- tetragonal Ti2V2Pt [I4/mmm]: LAK average volume per atom 15.4 Å^3/atom
- tetragonal HfZr2MoN4 [I4/mmm]: PET-OMat-S (machine-learned potential) (remark: without LO-TO splitting) highest phonon wavenumber at q = 0 (without LO–TO splitting) 537 1/cm
- cubic Nb3Ni [Pm-3n]: r2SCAN meta-GGA Voigt-Reuss-Hill Poisson ratio ν_VRH 0.308, polycrystalline longitudinal sound velocity 5.941 km s⁻¹, transverse elastic wave velocity in the polycrystal 3.126 km s⁻¹, Debye temperature (elastic) 410.8 K
- KSc2NbO6 [R3]: DFT (PBEsol) heat of formation -3.03 eV per atom
- MgSiO3 post-perovskite [Cmcm]: DFT-LDA calculated energy gap 5.32 eV [observed: MgSiO3 (enstatite, Pbca): band gap 8.8 eV (300 K, normal-incidence specular reflectance)]
- monoclinic Al2Se2ClBr [Cm], keeping the Al2Te2ClBr lattice: PET-OMAD-S+D3(BJ) (machine-learned potential) (remark: without LO-TO splitting) highest phonon wavenumber at q = 0 (without LO–TO splitting) 527 1/cm
- monoclinic BaSrLu2Se6 [Cm]: r2SCAN+D3(BJ) direction-averaged optical dielectric constant 5.882, directionally averaged long-wavelength refractive index 2.425
- cubic La6Al2NO [Fm-3m]: PET-OMAD-S (machine-learned potential) polycrystalline longitudinal sound velocity 4.109 km s⁻¹, transverse elastic wave velocity in the polycrystal 2.135 km s⁻¹, Debye temperature (elastic) 241.5 K
- hexagonal manganese disilicide [P6222]: r2SCAN+rVV10 density of states within about 0.2 eV of the Fermi energy 0.271 states/eV per atom, spin polarisation near the Fermi level 99.95 %, largest local spin magnetic moment μ_spin 1.191 Bohr magnetons
- La2Se3S [Imm2]: DFT (PBEsol) (remark: doubtful) me* 0.64 mₑ
- rhombohedral ordered Mg0.2Zn0.8Te [R-3m]: DFT (PBEsol) average volume per atom 23.3 Å^3/atom
- tetragonal Na2PbGeS4 [I-42m]: DFT (PBEsol) reciprocal of the direction-averaged inverse hole effective mass 0.877 mₑ, highest zone-center phonon frequency of the computed cell 373.0 1/cm
- tetragonal ordered Cd0.5Hg0.5Te [I-42d]: PBEsol+D3(BJ) average volume per atom 33.9 Å^3/atom
- tetragonal Pt4Zn [I4/m]: MACE-MPA-0 (machine-learned potential) (remark: without LO-TO splitting) highest phonon wavenumber at q = 0 (without LO–TO splitting) 154 1/cm
- Ti3HfAl8 [P3m1]: DFT (PBEsol) density of states within about 0.4 eV of the Fermi energy 0.471 states/eV per atom, Voigt–Reuss–Hill shear modulus 88.15 GPa, Hill-averaged Young's modulus 212.2 GPa, elastic constant C11 251.9 GPa, elastic constant C12 51.25 GPa, elastic constant C13 59.73 GPa
- InAu2Sb [Pm]: rMS-RPBEl density of states within about 0.2 eV of the Fermi energy 0.397 states/eV per atom, mean magnitude of the group velocity on the Fermi surface 9.283 10⁵ m/s
- rhombohedral Ba4As2HBr [R-3m], (0001) in-plane biaxial strain of +3%: r2SCAN meta-GGA (remark: without LO-TO splitting) highest phonon wavenumber at q = 0 (without LO–TO splitting) 587 1/cm
- tetragonal TaNi6Sn [P4/mmm], (110) in-plane biaxial strain of +2%, no out-of-plane cell relaxation: PET-OMat-S (machine-learned potential) (remark: without LO-TO splitting) highest phonon wavenumber at q = 0 (without LO–TO splitting) 227 1/cm
- tetragonal TiSnTe [P4/nmm]: PET-OMat-S (machine-learned potential) compression modulus 76 GPa
- rhombohedral NaBaCaAgBr6 [R3]: r2SCAN+D3(BJ)-ATM (remark: doubtful: it includes the strain energy of another functional's geometry) alloy formation enthalpy from the R3 parent compounds NaCa2AgBr6 and NaBa2AgBr6 6.842 meV per atom
- cubic NbRhCu4 [F-43m], P = 3 GPa: r2SCAN+rVV10 density of states within about 0.2 eV of the Fermi energy 0.290 states/eV per atom
- Al6As5Sb [P-4m2], at 2 GPa: TM calculated energy gap 1.02 eV
- In4GaP3As2 [Imm2]: PET-OMat-S (machine-learned potential) Debye temperature (elastic) 280.2 K
- tetragonal ordered InP0.5As0.5 [P-4m2]: PBE0 calculated energy gap 1.50 eV
- tetragonal CaZn3Ga [I4mm], keeping the SrZn3Ga lattice: r2SCAN meta-GGA density of states within about 0.2 eV of the Fermi energy 0.388 states/eV per atom, ħω_p (directional average) 6.261 eV, Drude plasma frequency for light polarized in the basal plane 6.008 eV, intraband plasma frequency ωp (E ∥ c) 6.737 eV, direction-averaged resistivity scaling figure of merit (ρ0λ) 11.56 10⁻¹⁶ Ω m², ρ0λ within the basal plane 11.63 10⁻¹⁶ Ω m²
- rhombohedral SrAl2Sb2 [R-3m]: SCAN (remark: doubtful: the gap is so narrow that the bands may be crossed or inverted) calculated energy gap 0.13 eV
- CaPtWO6 [P312]: r2SCAN meta-GGA (remark: without LO-TO splitting) highest phonon wavenumber at q = 0 (without LO–TO splitting) 767 1/cm
- Heusler NbCo2Al, shear strain of +1.5% between the [001] and [110] directions: PBEsol+SOC density of states within about 0.2 eV of the Fermi energy 0.359 states/eV per atom, largest local spin magnetic moment μ_spin 1.004 Bohr magnetons, maximum absolute m_orb over all atomic sites 0.036 Bohr magnetons [observed: unstrained NbCo2Al (Fm-3m): ordered moment 0.67 μB (for Co)]
- monoclinic ordered Sr0.5Ca0.5Ag2 [Cm]: AM05 (remark: doubtful: it includes the strain energy of another functional's geometry) alloy formation enthalpy from the Imma parent compounds CaAg2 and SrAg2 6.698 meV per atom
- cubic AgPdP [F-43m]: r2SCAN meta-GGA dimensionless electron–phonon coupling λel-ph 0.712, conduction-electron mean free path at 300 K 4.031 nm
- orthorhombic MgZn2Hg2Te5 [Imm2]: DFT (PBEsol) (remark: without LO-TO splitting) highest phonon wavenumber at q = 0 (without LO–TO splitting) 277 1/cm
- tetragonal YCu4Zn2 [I4/mmm]: SevenNet-0 (machine-learned potential) lowest zone-centre optic mode frequency (negative when imaginary) 88.10 1/cm